First-principles data

Crystal & Space group & System & lab value & Functional & Remark & Computed smallest direct gap [eV] \\
\hline
InAl5P6 & P3m1 & on the lattice of InAl5As6 & - & r2SCAN & - & 2.029 \\
Hf1 Se2 & Pa$\bar{3}$ & - & Hf1 Se2 (1T, P-3m1): smallest direct gap 2.02 eV (reflectivity) & HSE06 & doubtful: the step to a band edge, which was taken from another method's bands, may not hold here & 0.817 \\
ordered Ge$_{0.5}$Si$_{2.5}$N$_{4}$ & R$\bar{3}$m & - & - & LDA & - & 2.350 \\
Hf2 S8 Sn1 Ti1 & - & isolated sheet & - & PBE & - & 0.649 \\
In1 S1 & P$\bar{6}$m2 & fixed InSe cell & unstrained In1 S1 (orthorhombic, Pnnm): smallest direct gap 2.58 eV (single crystal, 10 K, optical absorption) & HSE06@PBE & - & 1.031 \\
CuAu-ordered GaP$_{0.5}$As$_{0.5}$ & P$\bar{4}$m2 & uniaxial [001] strain of -0.5% & GaP0.5As0.5 (alloy, F-43m): smallest direct gap 2.04 eV (polycrystal, 1e+17 carriers per cm³, 300 K, electroreflectance) & GW (G₀W₀@PBE) & - & 1.662 \\
CsRbSn2I6 & P4/mmm & - & Cs0.5Rb0.5SnI3 (alloy, Pnma): band gap 1.5 eV (film, photoluminescence peak) & PBEsol & doubtful: the gap is so narrow that the bands may be crossed or inverted & 0.135 \\
ordered Mg$_{0.2}$Zn$_{0.8}$S & R3m & (0001) plane strained biaxially by +3% & - & PBEsol & - & 1.916 \\
ordered Sn$_{0.5}$Si$_{0.5}$O$_{2}$ & F$\bar{4}$3m & - & - & SCAN & - & 3.621 \\
beta-Lu$_{2}$Si$_{2}$O$_{7}$ & - & (010) biaxial strain, ε$_{∥}$ = +2%, ε$_{⊥}$ = 0 & unstrained Lu2Si2O7 (C2/m): optical gap 7.15 eV (10 K, exciton peak in synchrotron VUV luminescence excitation) & PBEsol+D3 & - & 4.512 \\
ordered Mg$_{0.5}$Zn$_{0.5}$O & Pmn2$_{1}$ & - & Mg0.5Zn0.5O (alloy, P63mc): band gap 4.5 eV (film) & HSE06 & - & 3.460 \\
O5 Ta1 V1 & Pmn2$_{1}$ & (100) plane strained biaxially by +3% & - & PBEsol0 & - & 4.140 \\